* Ag2Au2Ga (space group P4/mbm, #127): DFT-r2SCAN formation enthalpy -0.03 eV/atom
* NbCo8 (space group I4/mmm): DFT-r2SCAN net magnetic moment μ 1.34 Bohr magnetons per atom
* Al2Co3Cu3 (space group Amm2, #38), ε_biax = +1.5% in the (001) plane: WC density of electronic states g(E) within roughly 0.2 eV on either side of the Fermi level 0.915 states/eV per atom, spin polarization near the Fermi level -51.88 %, maximum local spin moment 0.975 μB
* CdTe: Stillinger-Weber (force field) polycrystalline P-wave velocity 3.435 km s⁻¹, vt (polycrystal) 1.843 km s⁻¹, θD from the mean sound velocity 189.2 K; vs experiment: longitudinal speed of sound = 3.4 km/s (zincblende, 300 K), transverse speed of sound = 1.7 km/s (zincblende, 300 K), Debye temperature = 158 K (from elastic constants, from measured elastic constants)